Calculated properties

Formula & Space group & System & measured & Method & Remark & Result \\
\hline
Mo4SSe7 & Pm & +1.5% biaxial strain in the (001) plane, other dimensions held & - & HSE06@PBE & - & theoretical lowest direct band-gap energy E$_{dir}$ 1.583 eV \\
M'-YTaO4 & P2/c & +1% biaxial strain in the (100) plane, other dimensions held & - & DFT (PBEsol) & - & mean NN distance 1.984 angstrom; distance from tantalum to the closest atom in its first coordination shell 1.879 angstrom; d$_{max}$ from Ta to its first coordination shell 2.197 angstrom \\
SrCaHfMnO$_{6}$ & Pmmm, #47 & - & - & DFT (PBEsol) & - & crystallographic density D$_{x}$ 6.320 g cm⁻³; mean NN distance 2.074 angstrom; a-axis lattice constant 3.981 angstrom; b lattice parameter 5.485 angstrom; unit-cell parameter c 5.500 angstrom; mean bond length between the Hf site and its 6 nearest neighbours 2.015 angstrom \\
zirconium nitride & Fm$\bar{3}$m, #225 & under 9 GPa & ZrN (Fm-3m) at ambient pressure: volume = 11.99 Å³/atom (diffraction) & DFT (PBE) & - & V/N 11.7 A^3/atom \\
SnZnS$_{2}$ & P$\bar{6}$m2, #187 & - & - & DFT (LDA) & - & V/N 25.4 A^3/atom \\
WMoGe$_{2}$Si$_{2}$ & Amm2, #38 & under biaxial strain of +3% in the (001) plane, other dimensions fixed & - & DFT (r2SCAN) & - & E$_{strain}$ 36.76 meV per atom; avg. in-plane stress (+ = tension) 12.84 GPa \\
potassium pertechnetate & I4$_{1}$/a, #88 & under 3 GPa & - & BLYP & doubtful & m$_{h}$* (harmonic average over directions) 3.785 m_0 \\
Ti2C & Fd-3m & - & - & DFT (r2SCAN) & - & D(E) averaged from about 0.4 eV below to about 0.4 eV above E$_{F}$ 0.492 states/eV per atom \\
ZrTiH$_{2}$ & Pm, #6 & -0.75% equibiaxial strain in (001) & - & DFT (PBE) & - & D(E) averaged from about 0.4 eV below to about 0.4 eV above E$_{F}$ 0.634 states/eV per atom; E$_{strain}$ 0.940 meV per atom; avg. in-plane stress (+ = tension) -1.528 GPa \\
YLuO$_{3}$ & P3m1, #156 & -2% equibiaxial strain in (0001) & - & SCAN & - & average electron effective mass 0.55 m_0 \\
RbKS$_{3}$ & Cmc2$_{1}$, #36 & - & - & HSE06@PBE & - & theoretical lowest direct band-gap energy E$_{dir}$ 2.454 eV \\
Al2CO & P-6m2 & at 6 GPa & - & DFT (r2SCAN) & without LO-TO splitting & ω$_{max}$(Γ) 809 cm⁻¹ \\
In$_{3}$AlN$_{4}$ & R3m, #160 & -2% equibiaxial strain in (10$\bar{1}$0) & - & DFT (PBEsol) & - & E$_{strain}$ 9.604 meV per atom; avg. in-plane stress (+ = tension) -5.310 GPa \\
MgZn2O3 & Cmc21 & +2% biaxial strain in the (010) plane, other dimensions held & - & DFT (PBE) & - & E$_{strain}$ 7.829 meV per atom; avg. in-plane stress (+ = tension) 5.139 GPa \\
RuSi & P63/mmc & - & - & PET-OMat-S (machine-learned potential) & - & energy relative to the P213 phase 231.5 meV per atom \\
hafnium silicate & F$\bar{4}$3m, #216 & - & HfSiO4 (I41/amd): volume = 10.73 Å³/atom (diffraction) & SCAN & - & V/N 22.6 A^3/atom \\
TiCoNi$_{2}$Al$_{2}$ & P3m1, #156 & +2% equibiaxial strain in (0001) & - & DFT (PBEsol) & - & theoretical band gap 0.00 eV \\
Ga$_{3}$P$_{2}$Sb & I$\bar{4}$m2, #119 & constrained to the Ga$_{3}$As$_{2}$Sb lattice & - & DFT (PBEsol) & - & elastic stiffness c44 45.89 GPa; Poisson's ratio from the Hill-averaged bulk and shear moduli 0.172; isotropic aggregate V$_{P}$ 4.696 km s⁻¹; v$_{t}$ (polycrystal) 2.956 km s⁻¹; elastic-constant Debye temperature T$_{D}$ 333.0 K \\
Ag$_{4}$BN$_{2}$Cl & P4/mmm, #123 & - & - & HSE06@PBE & doubtful: the step to a band edge, which was taken from another method's bands, may not hold here & theoretical band gap 1.15 eV \\
nickel disilicide & I4/mmm, #139 & - & NiSi2 (Fm-3m): volume = 13.17 Å³/atom (diffraction) & GFN1-xTB (tight binding) & doubtful: it relaxed to a cell whose proportions differ from the given one's by over 8% & V/N 15.3 A^3/atom \\
NbRuIrCo & Pmmm, #47 & - & - & DFT (PBEsol) & - & D(E) averaged from about 0.2 eV below to about 0.2 eV above E$_{F}$ 0.806 states/eV per atom; Fermi-surface average of v$_{F}$ 4.172 10⁵ m/s \\
FeTe & Fm-3m & - & - & DFT (LDA) & not the ground state & theoretical band gap 0.00 eV \\
Mg$_{4}$S$_{3}$Te & Pm, #6 & +2.25% axial strain along [010] at fixed cross-section & - & DFT (r2SCAN) & - & mean NN distance 2.510 angstrom; distance from sulfur to the closest atom in its first coordination shell 2.452 angstrom; d$_{max}$ from S to its first coordination shell 2.514 angstrom \\
SrLaNi2S6 & Fm-3m & - & - & DFT (PBEsol) & - & V/N 18.2 A^3/atom \\